compound & symmetry & case & expt. & theory & remark & result \\
\hline
ordered Ga₀.₂₅Al₀.₇₅N & P-43m, No. 215 & - & - & GGA-PBE & - & reciprocal of the direction-averaged inverse hole effective mass 0.630 mₑ \\
BaSrHfTiO6 & Pmmm & -2% biaxial strain in the (100) plane & - & GGA-PBEsol & - & average electron effective mass 0.59 mₑ \\
CaZn₂P₂ & P-3m1, No. 164 & +2% equibiaxial strain in (0001) & - & PBEsol+D3(BJ) & - & reciprocal of the direction-averaged inverse hole effective mass 0.243 mₑ; strain energy 7.833 meV per atom; mean in-plane normal stress in the tension-positive convention 3.627 GPa \\
ordered Ge₀.₂₅Si₀.₇₅O₂ & Pmmm, No. 47 & under uniaxial strain of -1.5% in the [001] direction & - & CHGNet 0.3.0+D3(BJ) (machine-learned potential) & - & strain energy 2.832 meV per atom; σ (uniaxial, tension positive) -7.460 GPa \\
SiSn & Fmmm & -2.4% biaxial strain in the (010) plane & - & revPBE+D3(BJ) & - & computed band-gap energy 0.0 eV \\
InSbSe3 & R3m & +1.5% biaxial strain in the (0001) plane & unstrained InSbSe3 (Pnma): band gap = 0.92 eV (optical measurement) & HSEsol & - & computed Eg (direct) 0.884 eV \\
RbGeVO4 & Pna21 & - & - & r²SCAN & - & net magnetization 0.3 Bohr magnetons per atom \\
Ge7Sn & P3m1 & - & - & DFT-LDA & - & volume per atom 24 Å³/atom \\
ordered In₀.₅Ga₀.₅Te & - & 2D form & - & HSE06@PBE & - & computed Eg (direct) 2.071 eV \\
PtNiSi & F-43m, No. 216 & - & - & r²SCAN & - & total DOS at the Fermi energy 0.562 states/eV per atom; mean Fermi speed 7.202 10⁵ m/s \\
ordered KCl₀.₅Br₀.₅ & R-3m, No. 166 & +1.5% equibiaxial strain in (0001) & - & GGA-PBEsol & - & relative change in the (0001) interplanar spacing -1.666 % \\
OsSe₂ & Pa-3, No. 205 & -3.6% equibiaxial strain in (001) & - & GGA-PBEsol & - & calculated density 11.65 g/cm^3; avg. NN distance rNN 2.407 Å; shortest Os–X distance (X in the first shell) 2.407 Å; longest center-to-vertex distance in the Os coordination polyhedron 2.457 Å; relative change in the (001) interplanar spacing 1.731 % \\
ordered Hg₀.₅Zn₀.₅S & Cm, No. 8 & (001) plane strained biaxially by +1.6%, remaining dimensions unchanged & - & GGA-PBEsol & - & reciprocal of the direction-averaged inverse hole effective mass 0.142 mₑ \\
Pd & Fm-3m & - & bulk modulus = 181 GPa (fcc, 298 K) & GGA-PBE & - & K0 168 GPa \\
AuInSSe & R3m & - & - & PET-OMat-S (machine-learned potential) & - & volume per atom 21 Å³/atom \\
WNi₃GeSi₃ & Pm, No. 6 & - & - & r²SCAN & - & volume per atom 13 Å³/atom \\
TiMoAl6 & P4/mmm & - & - & EAM (force field) & doubtful: it relaxed to a cell whose proportions differ from the given one's by over 8% & volume per atom 17 Å³/atom \\
YScMn₂O₆ & P-3m1, No. 164 & - & - & DFT-LDA & - & net magnetization 0.8 Bohr magnetons per atom \\
ordered ZnSe₀.₇₅Te₀.₂₅ & P3m1, No. 156 & - & - & HSE & - & computed band-gap energy 1.5 eV \\
α-GeTe & - & - & - & GW (G₀W₀@PBE) & - & computed Eg (direct) 0.518 eV \\
ScInO3 & R32 & -4.5% biaxial strain in the (0001) plane, other dimensions held & - & PBEsol0 & - & computed Eg (direct) 5.963 eV \\
ordered CdSe₀.₅Te₀.₅ & P3m1, No. 156 & (0001) plane strained biaxially by +3%, remaining dimensions unchanged & - & DFT-LDA & - & computed band-gap energy 0.0 eV \\
Na₂PdMnF₇ & Imma, No. 74 & - & - & r²SCAN & - & net magnetization 0.3 Bohr magnetons per atom \\
Si3CO8 & C2 & - & - & GGA-PBEsol & - & volume per atom 12 Å³/atom \\
YTaO₄ & P2₁, No. 4 & -2% equibiaxial strain in (001) & YTaO4 (P2/c): optical gap = 5.1 eV (at an unstated temperature, from absorption and luminescence, on a powder) & r²SCAN & - & computed band-gap energy 3.7 eV \\
SiGe & P3m1 & +2.4% biaxial strain in the (0001) plane & - & DFT-LDA & - & strain energy 13.94 meV per atom; mean in-plane normal stress in the tension-positive convention 4.465 GPa \\
Hg₂AsBr & P3m1, No. 156 & - & - & optB88-vdW & - & K0 27 GPa \\
ordered Hf₀.₅Zr₀.₅Sn₂S₆ & - & 2D form, uniaxial Δa/a0 = +1%, with a the shortest lattice vector & - & LAK & - & ionization potential 7.2 eV \\
SiO₂ & Ima2, No. 46 & - & - & GGA-PBEsol & doubtful & reciprocal of the direction-averaged inverse hole effective mass 4.375 mₑ \\
cubic double perovskite Ba₂YNbO₆ & - & - & highest zone-centre phonon = 806 cm⁻¹ (powder, Raman) & PET-OMAD-S (machine-learned potential) & without LO-TO splitting & highest Γ-point phonon frequency 788 cm⁻¹ \\
Nb₅VN₃ & Cm, No. 8 & +1.5% equibiaxial strain in (001) & - & PET-MAD-S 1.6 (machine-learned potential) & - & strain energy 4.985 meV per atom; mean in-plane normal stress in the tension-positive convention 4.059 GPa \\
BiSbTe₃ & P2₁/m, No. 11 & - & - & PBEsol+D3 & doubtful: it includes the strain energy of another functional's geometry & energy relative to the P2/m ordering -0.454 meV per atom \\